Formula, Space group, Functional, Result, experiment
orthorhombic BaBiO(BO3), Pnma, r2SCAN with independent particles and HSE06's gap, Abbe number 32.0; spread of the onset of absorption between polarisations 0.22 eV; electronic permittivity by independent particles 3.72; limiting solar efficiency of a film 500 nm thick 0.0 %; absorption coefficient at 589 nm 0.00 per μm, -
orthorhombic CdBeSe2, Pna2_1, "an independent-particle absorption spectrum (r2SCAN, shifted to HSE06's gap)", Abbe number 12.5; long-wave birefringence by independent particles 0.055; spread of the onset of absorption between polarisations 0.11 eV; long-wave refractive index by independent particles 2.43; electronic permittivity by independent particles 5.93; calculated height of the onset of absorption above the band gap 0.07 eV, -
orthorhombic GaAlN2, Pna2_1, r2SCAN+rVV10 with independent particles and HSE06's gap, Abbe number 35.9; spread of the onset of absorption between polarisations 0.06 eV; electronic permittivity by independent particles 4.44; limiting solar efficiency of a film 500 nm thick 0.0 %; absorption coefficient at 589 nm 0.00 per μm, "Al0.5Ga0.5N (alloy, P63mc): electronic permittivity 4.4 (film, in the basal plane, infrared ellipsometry)"
Ba2Mg3H10, C2/m, r2SCAN with independent particles and HSE06's gap, Abbe number 20.1; spread of the onset of absorption between polarisations 0.10 eV; electronic permittivity by independent particles 3.85; limiting solar efficiency of a film 500 nm thick 0.0 %; absorption coefficient at 589 nm 0.00 per μm, -
monoclinic CsTaSBr4, C2, r2SCAN with independent particles and HSE06's gap, Abbe number 14.0; spread of the onset of absorption between polarisations 0.78 eV; electronic permittivity by independent particles 3.94; limiting solar efficiency of a film 500 nm thick 1.4 %; absorption coefficient at 589 nm 0.00 per μm, -
orthorhombic Y3GaO6, Cmc2_1, r2SCAN with independent particles and HSE06's gap, Abbe number 46.7; spread of the onset of absorption between polarisations 0.20 eV; electronic permittivity by independent particles 3.64; limiting solar efficiency of a film 500 nm thick 0.0 %; absorption coefficient at 589 nm 0.00 per μm, -
orthorhombic lanthanum indium oxide, -, r2SCAN+rVV10 with independent particles and HSE06's gap, Abbe number 35.4; spread of the onset of absorption between polarisations 0.13 eV; electronic permittivity by independent particles 4.19; limiting solar efficiency of a film 500 nm thick 0.0 %; absorption coefficient at 589 nm 0.00 per μm, -
rhombohedral In3GaO6, R3, r2SCAN+rVV10 with independent particles and HSE06's gap, Abbe number 24.6; spread of the onset of absorption between polarisations 0.12 eV; electronic permittivity by independent particles 4.01; limiting solar efficiency of a film 500 nm thick 1.7 %; absorption coefficient at 589 nm 0.00 per μm, -
Ca2SnO4, Pbam, r2SCAN with independent particles and HSE06's gap, Abbe number 41.5; spread of the onset of absorption between polarisations 0.19 eV; electronic permittivity by independent particles 3.47; limiting solar efficiency of a film 500 nm thick 0.0 %; absorption coefficient at 589 nm 0.00 per μm, -
SrCaYBiO6, P21, r2SCAN with independent particles and HSE06's gap, Abbe number 24.5; spread of the onset of absorption between polarisations 0.03 eV; electronic permittivity by independent particles 3.92; limiting solar efficiency of a film 500 nm thick 0.0 %; absorption coefficient at 589 nm 0.00 per μm, -
garnet-type Sr3Y2Ge3O12, -, r2SCAN with independent particles and HSE06's gap, Abbe number 51.4; spread of the onset of absorption between polarisations 0.00 eV; electronic permittivity by independent particles 3.18; limiting solar efficiency of a film 500 nm thick 0.0 %; absorption coefficient at 589 nm 0.00 per μm, -
CGGG garnet, -, r2SCAN with independent particles and HSE06's gap, Abbe number 50.5, -
cubic RaZrO3, Pm-3m, r2SCAN with independent particles and HSE06's gap, Abbe number 36.5; spread of the onset of absorption between polarisations 0.00 eV; electronic permittivity by independent particles 4.23; limiting solar efficiency of a film 500 nm thick 0.0 %; absorption coefficient at 589 nm 0.00 per μm, -
monoclinic GdNbO4 (gadolinium orthoniobate), C2/c, "an independent-particle absorption spectrum (r2SCAN, shifted to HSE06's gap)", Abbe number 35.5; long-wave birefringence by independent particles 0.103; spread of the onset of absorption between polarisations 0.22 eV; long-wave refractive index by independent particles 2.12; electronic permittivity by independent particles 4.49; limiting solar efficiency of a film 50 nm thick 0.0 %, -
MgZnO2, P3m1, r2SCAN with independent particles and HSE06's gap, Abbe number 25.3; spread of the onset of absorption between polarisations 0.25 eV; electronic permittivity by independent particles 3.14; limiting solar efficiency of a film 500 nm thick 1.1 %; absorption coefficient at 589 nm 0.00 per μm, -
rhombohedral Sc6NpO12, R-3, "an independent-particle absorption spectrum (r2SCAN, shifted to HSE06's gap)", Abbe number 34.4; long-wave birefringence by independent particles 0.055; spread of the onset of absorption between polarisations 0.11 eV; long-wave refractive index by independent particles 2.06; electronic permittivity by independent particles 4.26; limiting solar efficiency of a film 100 nm thick 0.0 %, -
rhombohedral Zn2SnO4 (dizinc stannate), R-3, r2SCAN with independent particles and HSE06's gap, Abbe number 21.2; spread of the onset of absorption between polarisations 0.12 eV; electronic permittivity by independent particles 3.57; limiting solar efficiency of a film 500 nm thick 3.2 %; absorption coefficient at 589 nm 0.00 per μm, "Zn2SnO4 (Fd-3m): electronic permittivity 4.06 (film, optical reflectance)"
Mg3ZnS4, P-43m, r2SCAN with independent particles and HSE06's gap, Abbe number 23.2; spread of the onset of absorption between polarisations 0.00 eV; electronic permittivity by independent particles 4.16; limiting solar efficiency of a film 500 nm thick 0.0 %; absorption coefficient at 589 nm 0.00 per μm, -
ZnGaPS, R3m, r2SCAN with independent particles and HSE06's gap, Abbe number 13.2; spread of the onset of absorption between polarisations 0.11 eV; electronic permittivity by independent particles 6.89; limiting solar efficiency of a film 500 nm thick 2.9 %; absorption coefficient at 589 nm 0.00 per μm, -
orthorhombic CuC2N3 (copper(I) dicyanamide), Cmcm, r2SCAN with independent particles and HSE06's gap, Abbe number 15.5; spread of the onset of absorption between polarisations 0.04 eV; electronic permittivity by independent particles 4.07; limiting solar efficiency of a film 500 nm thick 0.2 %; absorption coefficient at 589 nm 0.00 per μm, -
monoclinic Sn2OF5, C2/m, r2SCAN with independent particles and HSE06's gap, Abbe number 24.4; spread of the onset of absorption between polarisations 0.45 eV; electronic permittivity by independent particles 2.80; limiting solar efficiency of a film 500 nm thick 0.0 %; absorption coefficient at 589 nm 0.00 per μm, -
willemite (zinc orthosilicate), -, r2SCAN with independent particles and HSE06's gap, Abbe number 53.0; spread of the onset of absorption between polarisations 0.08 eV; electronic permittivity by independent particles 2.78; limiting solar efficiency of a film 500 nm thick 0.0 %; absorption coefficient at 589 nm 0.00 per μm, -
monoclinic Ga3AlN4, Pm, r2SCAN with independent particles and G0W0's gap, Abbe number 34.4; spread of the onset of absorption between polarisations 0.07 eV; electronic permittivity by independent particles 4.52; limiting solar efficiency of a film 500 nm thick 0.0 %; absorption coefficient at 589 nm 0.00 per μm, -
scheelite-type zirconium orthogermanate, -, r2SCAN with independent particles and HSE06's gap, Abbe number 46.0; spread of the onset of absorption between polarisations 0.01 eV; electronic permittivity by independent particles 4.12; limiting solar efficiency of a film 500 nm thick 0.0 %; absorption coefficient at 589 nm 0.00 per μm, -
tetragonal La2Hf2O5S2, I4/mmm, r2SCAN with independent particles and HSE06's gap, Abbe number 24.2; spread of the onset of absorption between polarisations 0.75 eV; electronic permittivity by independent particles 4.75; limiting solar efficiency of a film 500 nm thick 0.2 %; absorption coefficient at 589 nm 0.00 per μm, -
KSr2TaO5, I4/mcm, r2SCAN with independent particles and HSE06's gap, Abbe number 33.2, -
orthorhombic MgBeSe2, Pna2_1, "an independent-particle absorption spectrum (r2SCAN, shifted to HSE06's gap)", Abbe number 20.4; long-wave birefringence by independent particles 0.021; spread of the onset of absorption between polarisations 0.06 eV; long-wave refractive index by independent particles 2.23; electronic permittivity by independent particles 4.99; calculated height of the onset of absorption above the band gap 0.07 eV, -
trigonal K2AgIrBr6, P-3m1, r2SCAN+rVV10 with independent particles and HSE06's gap, Abbe number 18.5; spread of the onset of absorption between polarisations 0.04 eV; electronic permittivity by independent particles 3.71; limiting solar efficiency of a film 500 nm thick 3.1 %; absorption coefficient at 589 nm 0.00 per μm, -
orthorhombic YCrO3 (yttrium orthochromite), Pnma, r2SCAN with independent particles and HSE06's gap, Abbe number 38.6; spread of the onset of absorption between polarisations 0.10 eV; electronic permittivity by independent particles 4.35; limiting solar efficiency of a film 30 nm thick 0.0 %; absorption coefficient at 589 nm 0.00 per μm, -
double perovskite lanthanum magnesium titanate, -, r2SCAN with independent particles and HSE06's gap, Abbe number 33.8; spread of the onset of absorption between polarisations 0.15 eV; electronic permittivity by independent particles 4.43; limiting solar efficiency of a film 500 nm thick 0.0 %; absorption coefficient at 589 nm 0.00 per μm, -
orthorhombic BaTiO3 (barium metatitanate), Amm2, r2SCAN with independent particles and HSE06's gap, Abbe number 22.5; spread of the onset of absorption between polarisations 0.15 eV; electronic permittivity by independent particles 4.88; limiting solar efficiency of a film 500 nm thick 0.0 %; absorption coefficient at 589 nm 0.00 per μm, BaTiO3 (P4mm): electronic permittivity 5.8 (from n squared)